Simulation summary

Crystal & Symmetry & System & Method & Remark & Result & experiment \\
\hline
MgTiN2 & Pnma & substitutional vanadium impurity at the titanium site, 25% V substitution & mBJ & - & net spin magnetization integrated over the cell 1 μ_B; maximum site-projected spin moment 0.794 μ_B & - \\
CuPt-ordered In0.5Ga0.5Sb & - & neutral antimony-on-indium antisite (Sb_In), 28-atom supercell, referenced to the pure elements & PBE & doubtful & formation energy E_f 0.96 eV & - \\
ordered Hf0.5Zr0.5H2 & C2/m & (010) facet, 3.5 Å thick film & r2SCAN+rVV10 & doubtful: it includes the strain energy of another functional's geometry & surface energy γ 1.88 J/m² & - \\
LiLaTi2O6 & P4/mmm & - & PBEsol & - & volume per atom 11.4 Å^3/atom & - \\
ordered Si0.25Ge0.75C & P-43m & - & PBE & - & density 5.192 g/cm^3; average nearest-neighbor distance ⟨dNN⟩ 1.941 Å; unit-cell parameter a 4.548 Å; Si–neighbour distance averaged over the 4 closest atoms 1.912 Å; Ge–neighbour distance averaged over the 4 closest atoms 1.989 Å & - \\
Ge8S2Se3Te3 & Pm & - & rVV10 & - & unit-cell parameter a 8.984 Å; unit-cell parameter b 4.040 Å; c-axis length 11.66 Å; cell angle beta (conventional cell) 90.54 ° & - \\
orthorhombic PtSi & Pnma & neutral missing silicon atom (v_Si), 32-atom host supercell, Si-rich regime & r2SCAN & - & formation energy E_f 0.55 eV & - \\
Ga4AlP5 & R3m & - & LDA & - & single-crystal elastic constant C13 44.10 GPa; single-crystal elastic constant C33 181.8 GPa; single-crystal elastic constant C44 47.52 GPa & - \\
TaNbN & P31m & neutral N vacancy (site 2 of 2), 27-atom cell & WC & - & DOS near EF (about ±0.4 eV) 0.468 states/eV per atom & - \\
Sn2SiGe3 & Cm & (010) facet, 8.5 Å thick hydrogen-passivated film & PBEsol & doubtful: it includes the strain energy of another functional's geometry & E_surf with the bulk solid and H2 molecules as reference states 0.357 J/m² & - \\
ordered Sc0.6In0.4N & I4/mmm & - & PBEsol & without LO-TO splitting & highest phonon wavenumber at q = 0 (without LO–TO splitting) 611 1/cm & - \\
NaCl-type YbS & - & (001) facet, 8.5 Å thick film & PET-OMat-S (machine-learned potential) & - & surface energy γ 0.39 J/m² & - \\
NaBi3 & Pm-3m & - & PBEsol & - & DOS near EF (about ±0.4 eV) 0.537 states/eV per atom & - \\
Al3Ni2 & R-3m & - & AM05 & - & volume per atom 12.9 Å^3/atom & - \\
BiSb & R3m & (11-20) facet, 6.7 Å thick film & LAK & doubtful: it includes the strain energy of another functional's geometry & surface energy γ 0.38 J/m² & - \\
WS2 & P63/mmc & isolated sheet, 1L & r2SCAN+rVV10 & - & ionization potential (IP) 5.89 eV & WS2 (R3m): ionisation energy 5.74 eV (film, 1 layer) \\